{"compound": "Mo₇Ta", "space_group": "P4/mmm, No. 123", "system": "-1.6% uniaxial strain along [110]", "method": "r2SCAN meta-GGA", "cell volume per atom [Å^3/atom]": 15.8}
{"compound": "BaLi₂SiO₄", "space_group": "I-42m, No. 121", "system": "-1% biaxial strain in the (100) plane", "method": "PET-OMat-S (machine-learned potential)", "cell volume per atom [Å^3/atom]": 12.6, "observed": "unstrained BaLi2SiO4 (P63cm): volume 12.55 Å³/atom (298 K, diffraction)"}
{"compound": "Se2S", "space_group": "P21", "system": "at 2 GPa", "method": "rev-vdW-DF2", "cell volume per atom [Å^3/atom]": 23.4}
{"compound": "Pb₄RhFeTm", "space_group": "Pnma, No. 62", "method": "DFT (PBE)", "cell volume per atom [Å^3/atom]": 24.3}